LiMnCl3 (P1) by r²SCAN → calculated VBM–CBM gap 3.37 eV
YBi2O4Br (P4/mmm) by HSE → calculated VBM–CBM gap 2.23 eV
NiAs-type CrSb (P63/mmc) by r²SCANh → calculated VBM–CBM gap 0.00 eV [lab value: band gap 0 eV (a metal, no gap)]
CoTiAs2O6 (R3) by r²SCAN+U → calculated VBM–CBM gap 2.40 eV
FeTiF8 (C2/m) by r²SCAN+U → calculated VBM–CBM gap 1.86 eV
Li3PSe4 (P-43m) by DD-r²SCANH with spin-orbit coupling → calculated VBM–CBM gap 4.56 eV
BaSrHg2O4 (R3m) by HSEsol → calculated VBM–CBM gap 4.03 eV
tetragonal lanthanum oxide fluoride by HSE → calculated VBM–CBM gap 6.36 eV
LiMn2CuAs2 (P4222) by r²SCAN → calculated VBM–CBM gap 0.73 eV
FeF3 (Pm-3m) by HSE → calculated VBM–CBM gap 5.58 eV
Mn6ZnBi6 (P-62m) by r²SCAN → calculated VBM–CBM gap 0.00 eV
half-Heusler LuNiBi (F-43m) by HSE → calculated VBM–CBM gap 0.21 eV
SnI2F2 (R3) by HSE → calculated VBM–CBM gap 1.42 eV
CuMoCl4 (P21/c) by r²SCAN+U+rVV10 → calculated VBM–CBM gap 1.12 eV
YAcO2Cl2 (Imma) by HSE → calculated VBM–CBM gap 6.26 eV
Li2SrAs2 (I4/mmm) by HSE → calculated VBM–CBM gap 0.22 eV